Calculated properties

At the GGA-PBEsol level, SnPt₃ [Pm3̄m, cubic] (in the unit cell of VPt₃) shows a DOS within ~0.2 eV of EF of 0.276 states/eV per atom.
At the optB88-vdW level, NbCrAlC [P6̄m2, hexagonal] shows a DOS within ~0.2 eV of EF of 0.696 states/eV per atom.
At the GGA-PBEsol level, Ru₅Ir [R32, rhombohedral] ([112̄0] axis strained by -3%, remaining dimensions unchanged) shows a DOS within ~0.2 eV of EF of 0.789 states/eV per atom, a strain energy per atom of 26.20 meV atom⁻¹ and a σ (uniaxial, tension positive) of -21.57 GPa.
According to LDA, ordered In₀.₈Ga₀.₂Bi [R3m, rhombohedral] (remark: doubtful) has a DOS within ~0.2 eV of EF of 0.140 states/eV per atom.
At the r²SCAN level, IrPtSi₂ [P2₁/m, monoclinic] shows a DOS within ~0.2 eV of EF of 0.126 states/eV per atom.
At the RPBE level, Rb₂SbBr₆ [Fm3̄m, cubic] (biaxial ε∥ = -2%, (001) plane) shows a DOS within ~0.2 eV of EF of 0.320 states/eV per atom.
At the optB88-vdW level, MoTaS₂Se₂ [P6̄m2, hexagonal] (sheared by +4.5% between the [112̄0] and [11̄00] axes) shows a DOS within ~0.2 eV of EF of 0.452 states/eV per atom.
At the r²SCAN level, PtCo₂NiB₄ [Pm, monoclinic] shows a DOS within ~0.2 eV of EF of 0.482 states/eV per atom.
According to optB86b-vdW, SrTiNi₂Zn [Amm2, orthorhombic] (biaxial ε∥ = +2%, (001) plane) has a DOS within ~0.2 eV of EF of 0.942 states/eV per atom.
According to GGA-PBEsol, La3Sc3In2C2 [P-4m2] (remark: doubtful) has a DOS within ~0.2 eV of EF of 0.275 states/eV per atom.
At the GGA-PBEsol level, Ge₂SbGaTe₅ [P3m1, trigonal] (biaxial ε∥ = +0.8%, (0001) plane) shows a DOS within ~0.2 eV of EF of 0.275 states/eV per atom.
According to GGA-PBEsol, V₂CSi [R3̄m, rhombohedral] (biaxial ε∥ = +0.75%, (0001) plane) (remark: doubtful: the average over energy may be far from the value at the Fermi level itself, and can even change the other way) has a DOS within ~0.2 eV of EF of 0.990 states/eV per atom.
At the GGA-PBEsol level, B27 TiSi (biaxial ε∥ = +3.6%, (001) plane) (remark: doubtful) shows a DOS within ~0.2 eV of EF of 0.315 states/eV per atom.
At the LDA level, VSnSe2S2 [P3m1] shows a DOS within ~0.2 eV of EF of 0.411 states/eV per atom, a near-EF spin polarization of 76.64 % and a largest atomic spin magnetic moment of 1.090 Bohr magnetons.
At the optB88-vdW level, Ag3Sb [Pmm2] (+2% uniaxial strain along [001]) shows a DOS within ~0.2 eV of EF of 0.318 states/eV per atom, a ⟨vF⟩ of 8.710 10⁵ m/s and a σ (uniaxial, tension positive) of 0.610 GPa.
At the LDA level, CsMn₂P₂ [I4/mmm, tetragonal] (biaxial ε∥ = +1.6%, (001) plane) shows a DOS within ~0.2 eV of EF of 0.651 states/eV per atom, a near-EF spin polarization of -70.24 %, a largest atomic spin magnetic moment of 1.933 Bohr magnetons, a strain energy per atom of 4.512 meV atom⁻¹ and a half-trace of the in-plane stress tensor (compression negative) of 1.989 GPa. In the lab, unstrained CsMn2P2 (I4/mmm) shows an ordered moment of 2.94 μB (for Mn, 3.5 K, neutron powder diffraction).